Simulation summary

According to PET-OMat-S (machine-learned potential), cubic Mo$_2$IrNiSi$_2$ (F$\bar{4}$3m) (8 GPa) has a volume of 15.1 Å³ per atom.
At the GFN1-xTB (tight binding) level, trigonal NbMo$_3$Se$_7$Te (P3m1) (+2% biaxial strain parallel to (0001)) shows a volume of 19.9 Å³ per atom.
According to PBEsol, tetragonal CsNa$_2$TaSe$_4$ (I$\bar{4}$2m) has a volume of 32.4 Å³ per atom.
At the HSE06@PBE level, orthorhombic ordered K$_{0.5}$Na$_{0.5}$TaO$_3$ (Amm2) (10 GPa) shows a computed smallest direct gap of 4.321 eV.
According to HSE06, trigonal Ni$_3$Ag$_6$Sn$_2$Bi (P3m1) has a volume of 17.5 Å³ per atom.
At the PBEsol level, In3Ga2As5 (C2) (on the lattice of In3Ga2P5) shows a hole mass (harmonic mean over directions) of 0.104 m_e.
At the LDA level, tetragonal antimonyl iodide (P4/nmm) shows a volume of 22.0 Å³ per atom.
In experiments on ZrSe2 (P-3m1), the smallest direct gap is 1.61 eV. At the r2SCAN0 level, orthorhombic zirconium diselenide (Pca2$_1$) shows a computed smallest direct gap of 2.411 eV.
At the vdW-DF3-opt2 level, trigonal PtPdTe$_3$Se (P3m1) shows a density of states within about 0.2 eV of the Fermi level of 0.490 states/eV per atom.
At the optB88-vdW level, triclinic C$_{10}$H$_6$Br$_2$AgI$_4$N$_2$ (P$\bar{1}$) (remark: doubtful: a missing or small moment may come from starting with too little spin, or none) shows a density of states within about 0.4 eV of the Fermi level of 0.117 states/eV per atom.
According to vdW-DF2, orthorhombic BaCo$_2$Ga$_5$ (Immm) has a density of states within about 0.2 eV of the Fermi level of 0.559 states/eV per atom.
According to SevenNet-0 (machine-learned potential), CoNi7B4 (Amm2) has a bulk modulus of 233 GPa.